Computed values

When Li2OSe (No. 186) is calculated with MACE-MPA-0 (machine-learned potential) (remark: without LO-TO splitting), the maximum zone-center phonon frequency (no LO-TO splitting) is 542 1/cm.
When CoSi (P213) is measured, the highest zone-centre phonon is 423.4 cm⁻¹ (B20 cubic, single crystal, 40 K, inelastic neutron scattering). We ran PET-MAD-S 1.6 (machine-learned potential) on B20 CoSi (P213) (remark: without LO-TO splitting) and found that its maximum zone-center phonon frequency (no LO-TO splitting) is 440 1/cm.